monoclinic AgCuP2Rb4 (space group C2/m), ordering with C2/m symmetry, 100% of pairs unlike | HSE | calculated energy gap 1.86 eV
monoclinic HfS3 (hafnium trisulfide) (space group P21/m), [100] axis strained uniaxially by -1.5% | HSE06+D3 | calculated energy gap 1.91 eV; vs measured: unstrained HfS3 (P21/m): band gap 1.95 eV
tetragonal Bi4SbSc5 (space group I4/m) | HSE | calculated energy gap 0.00 eV
trigonal Pt2S8VZr (space group P3m1), at p = 0.5 GPa | MVS | calculated energy gap 0.00 eV
trigonal AlNi4Ti2Zn (space group P-3m1), [1-100] axis strained uniaxially by -1.2% | GGA-PBEsol | calculated energy gap 0.00 eV
Ca4ZnTe4S (space group Immm) | GGA-PBEsol | calculated energy gap 0.81 eV
orthorhombic PdSiZr (space group Pnma), at p = 6 GPa | HISS | calculated energy gap 0.00 eV
monoclinic C2Mo3N2Ti5 (space group C2), +6.75% shear, axes [100] and [010] | HSE | calculated energy gap 0.00 eV
monoclinic C2H6Zn (space group P21/c), at p = 2 GPa | mBJ | calculated energy gap 5.45 eV
monoclinic Al2As7Ga5InSb (space group Pm), [001] axis strained uniaxially by +0.5% | r²SCAN | calculated energy gap 0.00 eV
monoclinic GeO6SnSr2 (space group C2/m), lattice parameters set to Sr2SnRuO6 values | GGA-PBEsol | calculated energy gap 1.09 eV
triclinic C12H16Cl4N2O6Pt (space group P-1), at p = 2 GPa | HISS | calculated energy gap 3.11 eV
MgHg3Se4 (space group C2/m) | HSE | calculated energy gap 0.77 eV
tetragonal EuO6SrTi2 (space group I-42m), at p = 2 GPa | r²SCAN | calculated energy gap 0.00 eV
trigonal GaO3Si (space group P-31m) | HSE12 | calculated energy gap 5.87 eV
MgFeCl6 (space group R-3), spins ferromagnetic | GGA-PBEsol | calculated energy gap 0.00 eV
monoclinic Al2N4SiZn (space group Pm) | r²SCAN | calculated energy gap 3.01 eV
tetragonal AlCuIn4Te8 (space group P-42m), lattice parameters set to CuGa4AlTe8 values | HSE | calculated energy gap 0.49 eV
tetragonal CaO4Si4 (space group I41/amd) | B1WC | calculated energy gap 1.77 eV
monoclinic AgCNO (space group P21/m) | TPSSh | calculated energy gap 4.00 eV
trigonal GePbSi (space group P-3m1), +1.2% biaxial strain parallel to (0001) | r²SCAN | calculated energy gap 0.00 eV
rhombohedral KSbSeTe (space group R3m) | r²SCAN | calculated energy gap 1.07 eV
B20 iron monosilicide, -1.5% biaxial strain parallel to (110) | HSE | calculated energy gap 1.48 eV; vs measured: unstrained FeSi (B20 (ε), P213): band gap 0.05 eV
SrCuTeO6 (space group P-31c), +2.4% biaxial strain in the (0001) plane | MGGAC | calculated energy gap 0.00 eV
rhombohedral In3Se4 (space group R-3m) | HSE12s | calculated energy gap 0.00 eV; vs measured: In3Se4 (phase not stated): optical gap 0.55 eV (approximate, self-doped n-type)
tetragonal AuGaGeSe4 (space group I-4) | GGA-PBEsol | calculated energy gap 0.55 eV
trigonal Al2AsInP2 (space group P3m1), lattice parameters set to GaAl2P2As values | B3PW91 | calculated energy gap 1.74 eV
tetragonal CuPd2Sn (space group P4/mmm) | GGA-PBEsol | calculated energy gap 0.00 eV
orthorhombic CrPtRuV (space group Pmmm) | AM05 | calculated energy gap 0.00 eV
cubic Ru3Ti (space group Pm-3m) | GW (G₀W₀@PBEsol) | calculated energy gap 0.00 eV
CsKMoOF5 (space group Imm2), +2% biaxial strain in the (010) plane | HSEsol | calculated energy gap 3.27 eV
cubic Ba2IrO6 (space group Fm-3m), +3% biaxial strain parallel to (110) | vdW-DF2 | calculated energy gap 0.00 eV